According to mTASK, a Na atom occupying a Li lattice site in orthorhombic LiMnO4 (Cmcm) (1 in 8) has a theoretical largest energy gap near the Fermi level of 2.192 eV and a theoretical energy separation between the highest filled and lowest empty states of 2.192 eV.
At the HSE06 hybrid DFT level, a neutral Ba monovacancy in triclinic Ba2LaRuO6 (P-1) (30-atom cell) (remark: not the ground state; doubtful) shows a theoretical largest energy gap near the Fermi level of 0.967 eV.
According to r2SCAN+rVV10, 3C-SiC (F-43m) has a theoretical largest energy gap near the Fermi level of 1.680 eV and a theoretical energy separation between the highest filled and lowest empty states of 1.680 eV. In the lab, it shows a band gap of 2.39 eV (3C).
At the ωB97X level, an I atom occupying a Cl lattice site (2-fold site) in tetragonal K2NaIrCl6 (I4/m) (1 in 18) shows a theoretical largest energy gap near the Fermi level of 8.456 eV and a theoretical energy separation between the highest filled and lowest empty states of 8.456 eV.
According to MS2, Na2LaTlI6 (R3) has a theoretical largest energy gap near the Fermi level of 3.218 eV and a theoretical energy separation between the highest filled and lowest empty states of 3.218 eV.
At the DD-r2SCANH+SOC level, rhombohedral Ca2HgI4 (R-3m) shows a theoretical largest energy gap near the Fermi level of 4.897 eV and a theoretical energy separation between the highest filled and lowest empty states of 4.897 eV.
According to DFT-LDA, 1T-PtS2 has a theoretical largest energy gap near the Fermi level of 0.450 eV and a theoretical energy separation between the highest filled and lowest empty states of 0.450 eV. Experimentally, PtS2 (P-3m1) has a band gap of 0.7 eV (powder, quoted from Hulliger).
At the DD-RSH-CAM level, triclinic Tl2GeSe3 (P-1) shows a theoretical largest energy gap near the Fermi level of 1.843 eV and a theoretical energy separation between the highest filled and lowest empty states of 1.843 eV. Measurements on it find a band gap of 1.7 eV (triclinic).
At the DFT (PBEsol) level, Lu substituting for Sc (site 2 of 2) in Y2Sc4InN7 (R-3m) (1 in 12) shows a theoretical largest energy gap near the Fermi level of 0.239 eV and a theoretical energy separation between the highest filled and lowest empty states of 0.239 eV.
At the HSE06 hybrid DFT level, a Mn atom occupying a Rh lattice site in rhombohedral YRhF6 (R-3) (1 in 4) (remark: doubtful: it relaxed to a cell whose proportions differ from the given one's by over 8%) shows a theoretical largest energy gap near the Fermi level of 2.926 eV, a theoretical energy separation between the highest filled and lowest empty states of 2.926 eV, a cell spin magnetic moment of 4 μB and a max. atomic spin moment ms of 3.496 μB.
According to B3LYP, a neutral Y monovacancy (site 3 of 3) in rhombohedral ordered Y3Sc0.5Al0.5N4 (R-3m) (48-atom cell) (remark: doubtful: the moment doesn't fit the electron count, so bands are partly filled on this k-mesh) has a theoretical largest energy gap near the Fermi level of 0.303 eV, a theoretical energy separation between the highest filled and lowest empty states of 0.000 eV, a cell spin magnetic moment of 2 μB and a max. atomic spin moment ms of 0.570 μB.
According to mTASK, Sb substituting for Se (3-fold site) in TlHfSe2Cl (P21/m) (1 in 16) has a theoretical largest energy gap near the Fermi level of 1.468 eV and a theoretical energy separation between the highest filled and lowest empty states of 0.000 eV.
According to HSE06 hybrid DFT, an Ir atom occupying a Ru lattice site in rhombohedral NaCa3RuO6 (R-3c) (1 in 4) (remark: not the ground state; doubtful) has a theoretical largest energy gap near the Fermi level of 1.594 eV, a theoretical energy separation between the highest filled and lowest empty states of 1.594 eV, a cell spin magnetic moment of 7 μB and a max. atomic spin moment ms of 2.128 μB.
According to optB86b-vdW, Si substituting for Sn in MgSnSb2 (I-42d) (1 in 10) has a theoretical largest energy gap near the Fermi level of 0.362 eV and a theoretical energy separation between the highest filled and lowest empty states of 0.362 eV.
At the B1WC level, a Cu atom occupying a Si lattice site in cubic SiC2N4 (Pn-3m) (1 in 4) shows a theoretical largest energy gap near the Fermi level of 4.108 eV, a cell spin magnetic moment of 3 μB and a max. atomic spin moment ms of 0.704 μB.
According to B1WC, a neutral Te vacancy (next to 4 Zn) in Be2Zn2STe3 (P-4m2) (32-atom cell) has a theoretical largest energy gap near the Fermi level of 1.696 eV and a theoretical energy separation between the highest filled and lowest empty states of 1.696 eV.
According to vdW-DF-cx, wurtzite ZnO (P63mc) has a theoretical largest energy gap near the Fermi level of 0.719 eV and a theoretical energy separation between the highest filled and lowest empty states of 0.719 eV. As measured, ZnO (P63mc) has a band gap of 3.37 eV (powder, 10 K, photoluminescence).
At the RS-DDH level, triclinic BaBiBO4 (P-1) shows a theoretical largest energy gap near the Fermi level of 5.026 eV and a theoretical energy separation between the highest filled and lowest empty states of 5.026 eV.
At the RS-DDH level, tetragonal BeAg2GeSe4 (I-4) shows a theoretical largest energy gap near the Fermi level of 1.633 eV and a theoretical energy separation between the highest filled and lowest empty states of 1.633 eV.
At the HSE06+D3(BJ) level, a Se atom occupying an O lattice site (site 2 of 3) in monoclinic SO3 (P21/c) (1 in 24) shows a theoretical largest energy gap near the Fermi level of 5.017 eV and a theoretical energy separation between the highest filled and lowest empty states of 5.017 eV.
According to RS-DDH, a F atom occupying an O lattice site (site 1 of 3) in monoclinic Ca2AlTaO6 (P21/c) (1 in 24) has a theoretical largest energy gap near the Fermi level of 4.427 eV, a theoretical energy separation between the highest filled and lowest empty states of 2.183 eV, a cell spin magnetic moment of 1 μB and a max. atomic spin moment ms of 0.431 μB.
According to mBEEF, a Ge atom occupying an Al lattice site in zinc blende AlSb (1 in 27) has a theoretical largest energy gap near the Fermi level of 0.619 eV and a theoretical energy separation between the highest filled and lowest empty states of 0.000 eV. When undoped AlSb (zincblende, F-43m) is measured, the band gap is 1.58 eV (300 K).
At the HSE06 hybrid DFT level, orthorhombic Ag3AsS4 (Pmn21) (remark: doubtful) shows a theoretical largest energy gap near the Fermi level of 1.603 eV.
According to r2SCAN+D3(BJ)-ATM, monoclinic P2S5 (C2/c) has a theoretical largest energy gap near the Fermi level of 1.839 eV and a theoretical energy separation between the highest filled and lowest empty states of 1.839 eV.
At the r2SCAN+rVV10 level, Al substituting for Mn in RaMn2O3 (C2/m) (1 in 12) (remark: doubtful: the moment doesn't fit the electron count, so bands are partly filled on this k-mesh) shows a theoretical largest energy gap near the Fermi level of 1.329 eV and a theoretical energy separation between the highest filled and lowest empty states of 0.000 eV.
According to HSEsol, a Pb atom occupying a Ra lattice site in cubic RaPo (Fm-3m) (1 in 16) has a theoretical largest energy gap near the Fermi level of 2.253 eV and a theoretical energy separation between the highest filled and lowest empty states of 2.253 eV.
At the HSE06 hybrid DFT level, an Al atom occupying a Zn lattice site (site 1 of 2) in rhombohedral Zn2SiO4 (R-3) (1 in 12) shows a theoretical largest energy gap near the Fermi level of 4.584 eV and a theoretical energy separation between the highest filled and lowest empty states of 0.000 eV. When undoped Zn2SiO4 (willemite, R-3) is measured, the band gap is 5.4 eV.
At the HSE06 hybrid DFT level, a Mg atom occupying a Sn lattice site in stannite-type Cu2ZnSnSe4 (1 in 5) shows a theoretical largest energy gap near the Fermi level of 0.777 eV and a theoretical energy separation between the highest filled and lowest empty states of 0.000 eV. Experimentally, undoped Cu2ZnSnSe4 (tetragonal (kesterite or stannite), I-4) has a band gap of 0.95 eV (300 K, spectroscopic ellipsometry).
At the HSE06 hybrid DFT level, a neutral Zn vacancy in MgCdZn2O4 (P-42m) (32-atom cell) shows a theoretical largest energy gap near the Fermi level of 1.660 eV, a cell spin magnetic moment of 2 μB and a max. atomic spin moment ms of 0.410 μB.
According to M06-2X, Mo3Te4 (R-3) has a theoretical largest energy gap near the Fermi level of 1.466 eV. As measured, Mo3Te4 (R-3) has a band gap of 0 eV (hR15, a metal, no gap).
According to rVV10, O substituting for F in PtS4F (P-1) (1 in 4) (remark: doubtful) has a theoretical largest energy gap near the Fermi level of 0.321 eV.
According to MS1, a Cl atom occupying a S lattice site (site 2 of 2) in monoclinic ordered CdS0.75Se0.25 (C2/m) (1 in 12) has a theoretical largest energy gap near the Fermi level of 0.247 eV and a theoretical energy separation between the highest filled and lowest empty states of 0.000 eV.